First-principles data

Calculations on zinc-blende ZnSe in F-43m with rev-vdW-DF2 yield a computed energy gap of 1.18 eV. Experiment gives it a band gap of 2.82 eV.
With PBE+D3(BJ), we obtain for ordered AlSb0.5As0.25P0.25 in P-42m a computed minimum direct band gap of 0.652 eV.